## LiInNb2N4 [F222]
DFT (PBE) results
density of states within about 0.4 eV of the Fermi level: 0.308 states/eV per atom

## Ni
DFT (PBEsol) results
density of states within about 0.4 eV of the Fermi level: 1.523 states/eV per atom
spin polarisation near the Fermi level: -65.80 %
largest spin moment on one atom: 0.635 μB
Drude plasma energy (mean over directions): 7.220 eV
resistivity times mean free path, ρλ (mean over directions): 3.911 10⁻¹⁶ Ω m²
lab value: ordered moment = 0.62 μB (for Ni, neutron scattering), plasma energy = 4.9 eV; Ni (Fm-3m): product of resistivity and mean free path = 18.3 10⁻¹⁶ Ω m² (film, 295 K, by Fuchs' model, Fuchs-Sondheimer fit of resistivity against thickness)

## C15 LaIr2, neutral La vacancy defect (Vac_La), 24-atom cell
DFT (PBE) results
remark: doubtful: the average over energy may be far from the value at the Fermi level itself, and can even change the other way
density of states within about 0.4 eV of the Fermi level: 0.769 states/eV per atom

## Zr3C2 [No. 167], (0001) slab, 5.4 Å film
DFT (PBE) results
density of states within about 0.4 eV of the Fermi level: 0.966 states/eV per atom

## Si6C5Sn [No. 25]
DFT (PBE) results
density of states within about 0.4 eV of the Fermi level: 0.107 states/eV per atom

## Ta3Ge2Si4 [No. 5], neutral Si vacancy defect (Vac_Si) (next to 5 Si and 5 Ta), 27-atom cell
DFT (PBE) results
density of states within about 0.4 eV of the Fermi level: 0.315 states/eV per atom

## CaIrSi3 [I4mm], In substituting for Si (5-fold site), 1 in 15
r2SCAN meta-GGA results
density of states within about 0.4 eV of the Fermi level: 0.319 states/eV per atom

## Ru2Pt [No. 155]
r2SCAN meta-GGA results
density of states within about 0.4 eV of the Fermi level: 1.115 states/eV per atom